Calculated properties

formula & symmetry & system & measured & method & remark & result \\
\hline
In$_2$AsP & #123 & - & - & DFT (r2SCAN) & doubtful & mean carrier speed at the Fermi energy 6.347 10⁵ m/s \\
Hf3MnCo2 & P-3m1 & - & - & DFT (PBEsol) & - & ρ 12.91 g/cm³; mean nearest-neighbour (NN) spacing 2.687 Å; a-axis length 4.413 Å; unit-cell parameter c 10.80 Å; average nearest-neighbor distance at the 8-coordinate Mn site 2.697 Å \\
CuGa4AlTe8 & P-42m & - & - & PET-OMat-S (machine-learned potential) & - & volume per atom 31.3 Å³/atom \\
Ga$_4$Al$_3$As$_7$ & #146 & at 2 GPa & - & DFT (PBEsol) & - & directionally averaged hole effective mass (harmonic mean) 0.162 m0 \\
Sc$_4$BiSe$_3$ & #47 & uniaxially strained by +2.4% along [010] & - & DFT (r2SCAN) & - & density of states N(E) averaged over approximately E$_F$ ± 0.2 eV 0.572 states/eV per atom; strain energy E$_s$ 6.079 meV per atom; tension-positive uniaxial stress 3.571 GPa \\
Zr$_2$Se$_3$Te & #12 & uniaxially strained by +1.5% along [010] & - & r2SCAN+D3(BJ) & - & calculated band gap E$_g$ 0.24 eV \\
Cu7AuIn & Imm2 & - & - & LAK & - & density of states N(E) averaged over approximately E$_F$ ± 0.2 eV 0.279 states/eV per atom \\
Y3Au2Ag3 & P-62m & - & - & DFT (PBEsol) & - & volume per atom 21.8 Å³/atom \\
CaWS$_4$ & #13 & - & - & DFT (PBEsol) & - & volume per atom 21.2 Å³/atom \\
FePtF$_6$ & #163 & NM calculation & - & DFT (PBEsol) & doubtful: the gap is so narrow that the bands may be crossed or inverted & calculated band gap E$_g$ 0.07 eV \\
ZrTiV$_3$Co & #160 & - & - & PET-OMat-S (machine-learned potential) & - & bulk modulus B 146 GPa \\
AlSiO$_3$ & #162 & biaxially strained by +0.5% in the (0001) plane & - & GLLB-SC & - & directionally averaged hole effective mass (harmonic mean) 0.934 m0 \\
InScGe$_2$O$_7$ & #5 & lattice fixed to that of YScGe$_2$O$_7$ & - & DFT (PBEsol) & - & bulk modulus B 127 GPa \\
MoAl & #51 & - & - & r2SCAN+SOC & - & density of states N(E) averaged over approximately E$_F$ ± 0.2 eV 0.532 states/eV per atom; mean carrier speed at the Fermi energy 5.394 10⁵ m/s \\
CsVCl$_3$ & #194 & biaxially strained by +0.5% in the (0001) plane & unstrained CsVCl3 (P63/mmc): volume = 26.79 Å³/atom (diffraction) & N12 & doubtful: the run may have ended in a false, metastable or unconverged electronic or spin state & volume per atom 27.0 Å³/atom \\
Rh$_2$NiAg$_3$ & #12 & - & - & DFT (LDA) & - & density of states N(E) averaged over approximately E$_F$ ± 0.2 eV 1.419 states/eV per atom; spin polarization near E$_F$ -23.55 %; largest atomic spin magnetic moment 0.277 μ_B \\
Y4CoCuS2 & Amm2 & -1.5% biaxial strain in the (001) plane & - & DFT (PBEsol) & - & density of states N(E) averaged over approximately E$_F$ ± 0.2 eV 0.631 states/eV per atom; strain energy E$_s$ 6.154 meV per atom; half-trace of the in-plane stress tensor (compression negative) -3.156 GPa \\
PtCu$_3$Al$_4$ & #123 & - & - & MACE-MPA-0 (machine-learned potential) & - & C11 112.2 GPa; C12 133.5 GPa; C13 118.8 GPa; C33 201.7 GPa; C44 74.55 GPa \\
Th$_2$NAsO & #10 & - & - & HISS & - & calculated band gap E$_g$ 1.43 eV \\
MgMn$_2$Zn$_3$S$_2$Se$_4$ & #8 & - & - & DFT (r2SCAN) & - & conduction-band effective mass 0.16 m0 \\
N$_2$S$_3$O & #9 & - & - & SOGGA11 & doubtful: it includes the strain energy of another functional's geometry & formation energy per atom 0.35 eV atom⁻¹ \\
Si$_2$H$_2$Cl$_4$ & #14 & - & - & rev-vdW-DF2 & doubtful & directionally averaged hole effective mass (harmonic mean) 6.280 m0 \\
Pt$_3$HgIn$_2$ & #123 & - & - & DFT (PBEsol) & doubtful: the cell is unstable against strain in DFT & C11 136.1 GPa; C12 191.7 GPa; C13 166.0 GPa; C33 180.3 GPa; C44 44.91 GPa \\
PbO2 & Pnma & +1.5% biaxial strain in the (010) plane & unstrained PbO2 (P42/mnm): volume = 13.88 Å³/atom (diffraction) & DFT (PBEsol) & - & volume per atom 13.7 Å³/atom \\